Simulation summary

DFT-PBEsol gives tetragonal Cu2CaGeSe4 [I-4, no. 82] an onset of strong absorption (10 per μm) of 1.018 eV, a reflectance at 589 nm of 22.65 %, a refractive index at 589 nm of 2.479, an extinction coefficient at 589 nm of 0.847, a refractive index at 193 nm of 1.867 and an extinction coefficient at 193 nm of 1.851. r²SCAN0 gives trigonal BeNa2GeP2 [P3m1, no. 156] an onset of strong absorption (10 per μm) of 3.428 eV, a reflectance at 589 nm of 22.56 %, a refractive index at 589 nm of 2.809, an extinction coefficient at 589 nm of 0.000, a refractive index at 193 nm of 2.404 and an extinction coefficient at 193 nm of 1.561. Measurements on Al2SiO5 (andalusite, Pnnm) at ambient pressure find a refractive index of 1.64 (at 589 nm). GW (G0W0@HSE06) gives Al2SiO5 [Pnnm] (at 8 GPa) an onset of strong absorption (10 per μm) of 10.18 eV, a reflectance at 589 nm of 4.549 %, a refractive index at 589 nm of 1.542, an extinction coefficient at 589 nm of 0.000, a refractive index at 193 nm of 1.617 and an extinction coefficient at 193 nm of 0.000. DFT-r2SCAN predicts that trigonal Al2ScLaO6 [P-3m1, no. 164] has an onset of strong absorption (10 per μm) of 5.052 eV, a reflectance at 589 nm of 11.28 %, a refractive index at 589 nm of 2.011, an extinction coefficient at 589 nm of 0.000, a refractive index at 193 nm of 2.239 and an extinction coefficient at 193 nm of 0.545. B3PW91 predicts that orthorhombic Hg3BeSeTe3 [Amm2, no. 38] (at 2 GPa) has an onset of strong absorption (10 per μm) of 2.395 eV, a reflectance at 589 nm of 28.51 %, a refractive index at 589 nm of 3.246, an extinction coefficient at 589 nm of 0.362, a refractive index at 193 nm of 2.026 and an extinction coefficient at 193 nm of 1.952. DFT-HSE06 gives trigonal Ge3Cl2Br4 [P-3m1, no. 164] an onset of strong absorption (10 per μm) of 3.914 eV, a reflectance at 589 nm of 18.24 %, a refractive index at 589 nm of 2.491, an extinction coefficient at 589 nm of 0.000, a refractive index at 193 nm of 2.152 and an extinction coefficient at 193 nm of 2.140. TM predicts that cubic AgScKFrCl6 [F-43m, no. 216] has an onset of strong absorption (10 per μm) of 4.146 eV, a reflectance at 589 nm of 10.97 %, a refractive index at 589 nm of 1.991, an extinction coefficient at 589 nm of 0.000, a refractive index at 193 nm of 1.945 and an extinction coefficient at 193 nm of 0.287. In the lab, unstrained Ge3N4 (Fd-3m) shows a refractive index of 2.4 (Brillouin scattering combined with laser ultrasonics). DFT-HSE06 gives spinel Ge3N4 (-2.4% biaxial strain in the (110) plane, other dimensions held) an onset of strong absorption (10 per μm) of 5.767 eV, a reflectance at 589 nm of 15.68 %, a refractive index at 589 nm of 2.311, an extinction coefficient at 589 nm of 0.000, a refractive index at 193 nm of 2.932 and an extinction coefficient at 193 nm of 0.324. DFT-PBEsol gives Cd3Ga3Si2SbO14 [P321] an onset of strong absorption (10 per μm) of 3.771 eV, a reflectance at 589 nm of 12.18 %, a refractive index at 589 nm of 2.072, an extinction coefficient at 589 nm of 0.001, a refractive index at 193 nm of 2.189 and an extinction coefficient at 193 nm of 0.498. DFT-PBEsol gives Ir4Bi4TeS3 [R3] an onset of strong absorption (10 per μm) of 1.135 eV, a reflectance at 589 nm of 54.07 %, a refractive index at 589 nm of 4.597, an extinction coefficient at 589 nm of 2.951, a refractive index at 193 nm of 1.509 and an extinction coefficient at 193 nm of 2.445. DFT-PBEsol gives monoclinic Hf2In2O7 [C2/m, no. 12] an onset of strong absorption (10 per μm) of 4.307 eV, a reflectance at 589 nm of 12.40 %, a refractive index at 589 nm of 2.087, an extinction coefficient at 589 nm of 0.000, a refractive index at 193 nm of 2.195 and an extinction coefficient at 193 nm of 0.754. As measured, unstrained InCuS2 (chalcopyrite, I-42d) has a refractive index of 2.6. PBE0 gives CuAu-ordered InCuS2 (+1.6% biaxial strain in the (001) plane, other dimensions held) an onset of strong absorption (10 per μm) of 2.366 eV, a reflectance at 589 nm of 22.73 %, a refractive index at 589 nm of 2.768, an extinction coefficient at 589 nm of 0.362, a refractive index at 193 nm of 2.369 and an extinction coefficient at 193 nm of 1.426. r²SCAN-L gives triclinic Cd2As2O7 [P-1, no. 2] an onset of strong absorption (10 per μm) of 3.909 eV, a reflectance at 589 nm of 11.36 %, a refractive index at 589 nm of 2.017, an extinction coefficient at 589 nm of 0.001, a refractive index at 193 nm of 1.902 and an extinction coefficient at 193 nm of 0.663. Experimentally, unstrained HgTe (F-43m) has a refractive index of 3.7. DFT (LDA) gives cinnabar-type HgTe (-3.6% uniaxial strain along [0001]) an onset of strong absorption (10 per μm) of 1.459 eV, a reflectance at 589 nm of 57.34 %, a refractive index at 589 nm of 4.405, an extinction coefficient at 589 nm of 3.477, a refractive index at 193 nm of 1.190 and an extinction coefficient at 193 nm of 1.819. DFT-r2SCAN predicts that monoclinic Ga6InP4Sb3 [Cm, no. 8] (+1.5% uniaxial strain along [010], other dimensions held) has an onset of strong absorption (10 per μm) of 1.942 eV, a reflectance at 589 nm of 38.86 %, a refractive index at 589 nm of 4.186, an extinction coefficient at 589 nm of 0.702, a refractive index at 193 nm of 1.101 and an extinction coefficient at 193 nm of 2.579. DFT-PBEsol gives monoclinic ZnHgMg2S4 [Cm, no. 8] (+1.5% biaxial strain in the (010) plane) an onset of strong absorption (10 per μm) of 2.611 eV, a reflectance at 589 nm of 21.98 %, a refractive index at 589 nm of 2.725, an extinction coefficient at 589 nm of 0.308, a refractive index at 193 nm of 2.172 and an extinction coefficient at 193 nm of 1.568. HSE06+D3(BJ) predicts that ZnSeO4 [I41/a] (+1.5% uniaxial strain along [100]) has an onset of strong absorption (10 per μm) of 5.457 eV, a reflectance at 589 nm of 9.521 %, a refractive index at 589 nm of 1.893, an extinction coefficient at 589 nm of 0.000, a refractive index at 193 nm of 2.220 and an extinction coefficient at 193 nm of 0.380. GW (G0W0@HSE06) predicts that CO [Pnma] (at 0.5 GPa) has an onset of strong absorption (10 per μm) of 11.65 eV and an extinction coefficient at 589 nm of 0.000. r²SCAN+D3(BJ) predicts that chalcostibite CuSbS2 has an onset of strong absorption (10 per μm) of 1.773 eV, a reflectance at 589 nm of 44.95 %, a refractive index at 589 nm of 4.579, an extinction coefficient at 589 nm of 1.465, a refractive index at 193 nm of 1.754 and an extinction coefficient at 193 nm of 2.053. DFT-r2SCAN predicts that tetragonal TaAlSr2O6 [P4/mmm, no. 123] (P4/mmm order with 33% unlike pairs) has an onset of strong absorption (10 per μm) of 4.028 eV, a reflectance at 589 nm of 12.92 %, a refractive index at 589 nm of 2.122, an extinction coefficient at 589 nm of 0.000, a refractive index at 193 nm of 1.944 and an extinction coefficient at 193 nm of 0.630. revTPSS gives tetragonal CaBeO2 [I-42d, no. 122] (+1.5% biaxial strain in the (001) plane, other dimensions held) an onset of strong absorption (10 per μm) of 5.610 eV, a reflectance at 589 nm of 10.46 %, a refractive index at 589 nm of 1.956, an extinction coefficient at 589 nm of 0.000, a refractive index at 193 nm of 2.535 and an extinction coefficient at 193 nm of 0.726. r²SCAN+rVV10 gives monoclinic As4Se2S3 [C2/c, no. 15] an onset of strong absorption (10 per μm) of 1.745 eV, a reflectance at 589 nm of 35.23 %, a refractive index at 589 nm of 3.673, a refractive index at 193 nm of 1.933 and an extinction coefficient at 193 nm of 1.786. evGW0@r²SCAN gives rhombohedral GeCl3 [R-3, no. 148] (at 3 GPa) an onset of strong absorption (10 per μm) of 6.905 eV and an extinction coefficient at 589 nm of 0.000. GW (G0W0@PBEsol) predicts that tetragonal MgK2Cl2I2 [I4/mmm, no. 139] (at 0.5 GPa) has an onset of strong absorption (10 per μm) of 7.180 eV, a reflectance at 589 nm of 7.047 %, a refractive index at 589 nm of 1.723, an extinction coefficient at 589 nm of 0.000, a refractive index at 193 nm of 2.097 and an extinction coefficient at 193 nm of 0.074.